Calculated properties

1. TiPtCu (P4/nmm): SG4 formation energy -0.57 eV per atom
2. CsKAuBi (Ama2): GAM (remark: doubtful: it includes the strain energy of another functional's geometry) formation energy -0.30 eV per atom
3. BaLa2Au (P4mm): r2SCAN+SOC formation energy -0.37 eV per atom
4. Cu2MnSbS4 (I-42m): r2SCAN+rVV10 (remark: doubtful: it includes the strain energy of another functional's geometry) formation energy -0.49 eV per atom
5. CuAl3 (P-3m1): PET-OMat-S (machine-learned potential) formation energy -0.04 eV per atom
6. Cs3H2F (P-3m1): RPA@r2SCAN formation energy -1.13 eV per atom
7. SrNiMnZn (R3m): MACE-MPA-0 (machine-learned potential) formation energy -0.04 eV per atom
8. MgCdC2N4 (R-3m), 2/2 SL: vdW-DF formation energy -0.48 eV per atom
9. FeGa2Al6 (P-62m): PBEsol formation energy -0.14 eV per atom
10. CuC2NH2Br (P-1): LDA (remark: doubtful: it includes the strain energy of another functional's geometry) formation energy -0.20 eV per atom
11. YPt3Ge (P4mm): rev-vdW-DF2 formation energy -0.87 eV per atom
12. Sc2TeS (P63/mmc): WC formation energy -1.69 eV per atom
13. GeS2 (P21): rev-vdW-DF2 formation energy -0.33 eV per atom [experimental value: GeS2 (P21/c): formation enthalpy -125 kJ/mol (at 298 K, by fluorine bomb calorimetry)]
14. BaGaBO3F2 (P63/m): PBEsol formation energy -2.85 eV per atom
15. GaAl2BN4 (P3m1): PET-OMAD-S (machine-learned potential) formation energy -0.98 eV per atom
16. Y6ZnGeN8 (P-42m): vdW-DF-C09 (remark: doubtful: it includes the strain energy of another functional's geometry) formation energy -1.37 eV per atom